Calculated properties

Calculations on cobalt distannide (No. 140) with PET-OMat-S (machine-learned potential) (remark: without LO-TO splitting) yield a highest zone-center phonon frequency of 214 cm⁻¹.
With hybrid DFT (HSE06), we obtain for B2Al4P5As (P3m1) (-0.75% biaxial strain in the (0001) plane) (remark: without LO-TO splitting) a highest zone-center phonon frequency of 730 cm⁻¹.
With PET-OMat-S (machine-learned potential), we obtain for half-Heusler TiPtGe (F-43m) (+2% uniaxial strain along [001], other dimensions held) (remark: without LO-TO splitting) a highest zone-center phonon frequency of 226 cm⁻¹.
Calculations on Ca4H6BrCl (C2/m) (+1.5% biaxial strain in the (010) plane) with DFT (r2SCAN) (remark: without LO-TO splitting) yield a highest zone-center phonon frequency of 1145 cm⁻¹.
Calculations on GeSbO2I (I4mm) with DFT-PBEsol (remark: without LO-TO splitting) yield a highest zone-center phonon frequency of 397 cm⁻¹.
With DFT (LDA), we obtain for CsGeSbI6 (No. 149) (at p = 1 GPa) (remark: without LO-TO splitting) a highest zone-center phonon frequency of 174 cm⁻¹.
Calculations on silicon(IV) oxide (No. 9) (under biaxial strain of +0.8% in the (010) plane) with DFT (r2SCAN) (remark: without LO-TO splitting) yield a highest zone-center phonon frequency of 1251 cm⁻¹. As measured, unstrained SiO2 (rutile (stishovite), P42/mnm) has a highest zone-centre phonon of 967 cm⁻¹ (Raman scattering).
Calculations on Ba2Zr2AsP (Imma) with DFT (r2SCAN) (remark: without LO-TO splitting) yield a highest zone-center phonon frequency of 275 cm⁻¹.
With DFT-PBEsol, we obtain for NaYS2 (I41/amd) (remark: without LO-TO splitting) a highest zone-center phonon frequency of 258 cm⁻¹. Experimentally, NaYS2 (R-3m) has a highest zone-centre phonon of 279 cm⁻¹ (powder, Raman).
Calculations on magnesium metagermanate ilmenite (under biaxial strain of -3% in the (10-10) plane) with hybrid DFT (HSE06) (remark: without LO-TO splitting) yield a highest zone-center phonon frequency of 770 cm⁻¹. Experimentally, unstrained MgGeO3 (R-3) has a highest zone-centre phonon of 722 cm⁻¹ (powder, Raman and infrared spectroscopy).
With DFT (r2SCAN), we obtain for AgZn2GaSe4 (No. 121) (+2.4% strain applied along the [110] axis) (remark: without LO-TO splitting) a highest zone-center phonon frequency of 246 cm⁻¹.
With DFT-PBEsol, we obtain for Ta3Mo5 (Amm2) (remark: without LO-TO splitting) a highest zone-center phonon frequency of 254 cm⁻¹.
With PET-OMAD-S (machine-learned potential), we obtain for PdGe (P213) (remark: without LO-TO splitting) a highest zone-center phonon frequency of 191 cm⁻¹.
Calculations on yttrium hafnate (No. 12) with DFT (r2SCAN) (remark: without LO-TO splitting) yield a highest zone-center phonon frequency of 857 cm⁻¹.
Calculations on Nb2FePtSn2 (No. 122) (under biaxial strain of -1.5% in the (100) plane) with DFT (r2SCAN) (remark: without LO-TO splitting) yield a highest zone-center phonon frequency of 282 cm⁻¹.
Calculations on SbNS2F6 (No. 12) (at p = 1 GPa) with r2SCAN+D3(BJ) (remark: without LO-TO splitting) yield a highest zone-center phonon frequency of 1560 cm⁻¹.
Calculations on Ta2WTi3 (No. 38) with DFT-PBEsol (remark: without LO-TO splitting) yield a highest zone-center phonon frequency of 238 cm⁻¹.
Calculations on Sn6SiC (P3m1) with hybrid DFT (HSE06) (remark: without LO-TO splitting) yield a highest zone-center phonon frequency of 552 cm⁻¹.
With hybrid DFT (HSE06), we obtain for Gd3ScS (No. 221) (remark: without LO-TO splitting) a highest zone-center phonon frequency of 325 cm⁻¹.
With PET-OMat-S (machine-learned potential), we obtain for WRuCo2 (No. 123) (remark: without LO-TO splitting) a highest zone-center phonon frequency of 230 cm⁻¹.
Calculations on Cu4S3O (I-42m) (at 2.5 GPa) with PET-MAD-S 1.6 (machine-learned potential) (remark: without LO-TO splitting) yield a highest zone-center phonon frequency of 419 cm⁻¹.
With SevenNet-l3i5 (machine-learned potential), we obtain for Y4C3 (I-43d) (remark: without LO-TO splitting) a highest zone-center phonon frequency of 498 cm⁻¹.
With DFT-PBEsol, we obtain for In3Ga2P4As (No. 44) (under biaxial strain of -0.5% in the (001) plane) (remark: without LO-TO splitting) a highest zone-center phonon frequency of 347 cm⁻¹.
Calculations on 1T-PdSe2 (P-3m1) (+1% uniaxial strain along [0001]) with DFT-PBEsol (remark: without LO-TO splitting) yield a highest zone-center phonon frequency of 226 cm⁻¹. Measurements on unstrained PdSe2 (orthorhombic puckered pentagonal layered, Pbca) find a highest zone-centre phonon of 271.5 cm⁻¹ (300 K, Raman).
Calculations on Al4TeSeS2 (No. 160) with r2SCAN+D3(BJ) (remark: without LO-TO splitting) yield a highest zone-center phonon frequency of 471 cm⁻¹.
Calculations on PdSnS4 (No. 12) with rVV10 (remark: without LO-TO splitting) yield a highest zone-center phonon frequency of 313 cm⁻¹.
Calculations on mercury dichloride (No. 156) (with the lattice vectors of HgBr2) with rVV10 (remark: without LO-TO splitting) yield a highest zone-center phonon frequency of 183 cm⁻¹.
Calculations on RbBaSrO6Br (No. 160) with MACE-MPA-0 (machine-learned potential) (remark: without LO-TO splitting) yield a highest zone-center phonon frequency of 546 cm⁻¹.
Calculations on Ag2AlBS4 (I-4) (+1.5% biaxial strain in the (001) plane, other dimensions held) with DFT-PBEsol (remark: without LO-TO splitting) yield a highest zone-center phonon frequency of 592 cm⁻¹.
Calculations on GaAlN2 (R3m) (+1% biaxial strain in the (10-10) plane) with DFT (r2SCAN) (remark: without LO-TO splitting) yield a highest zone-center phonon frequency of 785 cm⁻¹.
With DFT (r2SCAN), we obtain for LaBiO2Se (P21/m) (+3% uniaxial strain along [001], other dimensions held) (remark: without LO-TO splitting) a highest zone-center phonon frequency of 412 cm⁻¹.
With hybrid DFT (HSE06), we obtain for YScO4 (No. 8) (remark: without LO-TO splitting) a highest zone-center phonon frequency of 1008 cm⁻¹.